DFT results

LDA predicts that Ba2IrO4 [I4/mmm] (+1.5% uniaxial strain along [100]) has an atomic volume of 14.6 Å³ per atom.

SevenNet-0 (machine-learned potential) gives ordered ScGa0.5Al0.5O3 [P-6m2] (-1.2% biaxial strain in the (11-20) plane) an atomic volume of 10.8 Å³ per atom.

PBE predicts that CSi3 [P3m1] (-1.2% uniaxial strain along [0001]) (remark: doubtful) has a strain-induced change in total energy of 1.629 meV atom⁻¹.

r²SCAN predicts that ordered Mg0.375Cd0.375Zn0.25O [Pmm2] (+3% biaxial strain in the (001) plane, other dimensions held) has a calculated lowest direct bandgap of 1.433 eV.

PBE predicts that 1T-tungsten disulfide [P-3m1] (remark: doubtful: it includes the strain energy of another functional's geometry) has an energy difference ΔE with respect to the R-3m phase of 4.32 meV atom⁻¹.

PET-MAD-S 1.6 (machine-learned potential) predicts that YHf2Zr [Pmm2] has an atomic volume of 24.6 Å³ per atom.

B3LYP gives Si5Ge3 [P-43m] (-3% biaxial strain in the (110) plane) a calculated band gap of 1.09 eV.

GFN1-xTB (tight binding) gives ordered Ta0.25Nb0.75S2 [R3m] a frequency of the lowest Γ-point optical mode (negative values denote imaginary frequencies) of 41.49 1/cm.

GFN1-xTB (tight binding) predicts that MoTiS3Se [P3m1] (+0.75% biaxial strain in the (0001) plane) (remark: doubtful: it relaxed to a cell whose proportions differ from the given one's by over 8%) has a density of electronic states g(E) within roughly 0.4 eV on either side of the Fermi level of 0.510 states/eV per atom, a strain-induced change in total energy of 1.095 meV atom⁻¹ and an average of the two in-plane principal stresses (tension taken as positive) of 1.211 GPa.

PET-OMat-S (machine-learned potential) gives ThFe4Al8 [I4/mmm] a bulk modulus B_0 of 120 GPa.

PBEsol gives CoFe3B4 [Pm] (-3.6% uniaxial strain along [010], other dimensions held) a mean nearest-neighbour (NN) spacing of 1.918 Å, a shortest B–X distance (X in the first shell) of 1.762 Å and a longest B bond length in the first coordination shell of 1.768 Å.

GW (G0W0@LDA) predicts that tetragonal perovskite lead titanate has a calculated band gap of 3.32 eV.

r²SCAN gives SRO (SrRuO3) [I4/mcm] (+1.5% uniaxial strain along [100]) a total magnetic moment per atom of 0.40 Bohr magnetons per atom. When unstrained SrRuO3 (perovskite) is measured, the saturation moment per atom is 0.32 μB (approximate, ground state).

PBE predicts that Nb4CN3 [Pmm2] (at 12 GPa) has a density of electronic states g(E) within roughly 0.2 eV on either side of the Fermi level of 0.371 states/eV per atom.

HSE06 gives barium hexafluorosilicate (BaSiF6) [P2/m] a calculated lowest direct bandgap of 4.352 eV.

HSE06@PBE gives CdZn3S4 [P3m1] a calculated band gap of 2.68 eV. Measurements on Cd0.25Zn0.75S (alloy, P63mc) find a band gap of 3.2 eV (film, optical absorption).